First-principles data

DFT-LDA predicts that Ba$_{2}$TiTaO$_{6}$ [P4/mmm] (remark: doubtful: it includes the strain energy of another functional's geometry) has an energy of formation of -3.55 eV/atom. rev-vdW-DF2 gives Mo$_{4}$S$_{5}$SeTe$_{2}$ [P3m1] an energy of formation of -0.75 eV/atom. PET-MAD-S 1.6 (machine-learned potential) gives SnSi4Ge5 [I-4m2] an energy of formation of 0.04 eV/atom. MACE-MPA-0 (machine-learned potential) predicts that an isolated sheet of ZnSnI$_{4}$ has an energy of formation of -0.64 eV/atom. GGA-PBEsol predicts that Li$_{2}$MnF$_{6}$ [P4$_{2}$/mnm] has an energy of formation of -2.68 eV/atom. Experimentally, HfTiO4 (orthorhombic alpha-PbO2 type, disordered, Pbcn) has a formation enthalpy of -2034 kJ/mol (powder, 298 K, oxide-melt solution calorimetry with tabulated oxide enthalpies). GGA-PBEsol gives HfTiO$_{4}$ [Pmmm] an energy of formation of -3.34 eV/atom. GGA-PBE predicts that BaPbZr$_{2}$O$_{6}$ [Pmm2] has an energy of formation of -2.89 eV/atom. GGA-PBE gives Hf$_{3}$GeO$_{8}$ [Cm] an energy of formation of -2.91 eV/atom. PET-OMat-S (machine-learned potential) gives Ga$_{3}$AlP$_{2}$Sb$_{2}$ [I2$_{1}$2$_{1}$2$_{1}$] an energy of formation of -0.24 eV/atom. PET-OMat-S (machine-learned potential) predicts that Pd$_{5}$Ni$_{3}$ [Cmm2] has an energy of formation of 0.03 eV/atom. SCAN predicts that AlNbO4 [P-4m2] (remark: doubtful: it includes the strain energy of another functional's geometry) has an energy of formation of -2.85 eV/atom. PBE+D3 predicts that an isolated sheet of BiSbSe$_{3}$ has an energy of formation of -0.26 eV/atom. PET-OMAD-S (machine-learned potential) gives Sc$_{2}$Ga$_{3}$Al$_{3}$N$_{8}$ [Pm] an energy of formation of -1.18 eV/atom. PET-OMat-S (machine-learned potential) gives RuCoPdNi [Pmmm] an energy of formation of 0.20 eV/atom. DFT-LDA predicts that MoGeO$_{4}$ [I$\bar{4}$m2] has an energy of formation of -1.95 eV/atom. GGA-PBEsol predicts that BaPbTi$_{2}$O$_{6}$ [Pmm2] has an energy of formation of -2.81 eV/atom. PET-OMat-S (machine-learned potential) predicts that RuNi3Si4 [Pm] has an energy of formation of -0.51 eV/atom. WC predicts that NbTaN$_{2}$ [P$\bar{6}$m2] (remark: doubtful: it includes the strain energy of another functional's geometry) has an energy of formation of -1.34 eV/atom. PET-OMat-S (machine-learned potential) gives AuBiS$_{2}$ [P3m1] an energy of formation of 0.00 eV/atom. PET-OMat-S (machine-learned potential) predicts that Ge$_{5}$SSe$_{4}$ [R$\bar{3}$m] has an energy of formation of -0.20 eV/atom. PET-OMat-S (machine-learned potential) predicts that Ag2AuSn [P3m1] has an energy of formation of 0.04 eV/atom. MS2 gives Ge$_{7}$Si [P3m1] (remark: doubtful: it includes the strain energy of another functional's geometry) an energy of formation of 0.02 eV/atom. vdW-DF-cx gives AuSn8Sb [C222] (remark: doubtful: it includes the strain energy of another functional's geometry) an energy of formation of -0.01 eV/atom. vdW-DF-cx predicts that Ta$_{2}$Nb$_{3}$C$_{5}$ [P$\bar{6}$m2] (remark: doubtful: it includes the strain energy of another functional's geometry) has an energy of formation of -0.29 eV/atom. MACE-MPA-0 (machine-learned potential) predicts that TlInS2-III [P63/mmc] has an energy of formation of -0.53 eV/atom. SCAN predicts that CoPdSi2 [P21] (remark: doubtful: it includes the strain energy of another functional's geometry) has an energy of formation of -0.40 eV/atom. PET-OMat-S (machine-learned potential) predicts that InV2CoH6 [Amm2] has an energy of formation of 0.10 eV/atom. GGA-PBE gives Cs$_{2}$CdHgH$_{6}$ [Fm$\bar{3}$m] an energy of formation of 0.09 eV/atom. As measured, LiBF4 (P3121) has a formation enthalpy of -1876 kJ/mol (298 K). PET-MAD-S 1.6 (machine-learned potential) gives LiBF$_{4}$ [Cmcm] (remark: doubtful: it relaxed to a cell whose proportions differ from the given one's by over 8%) an energy of formation of -3.19 eV/atom. r2SCAN meta-GGA predicts that KLaTi$_{2}$O$_{6}$ [I$\bar{4}$2m] has an energy of formation of -3.36 eV/atom. GGA-PBE gives MgAuP [Pnma] an energy of formation of -0.32 eV/atom. PET-OMat-S (machine-learned potential) predicts that In$_{3}$GaP$_{4}$ [R3m] has an energy of formation of -0.25 eV/atom.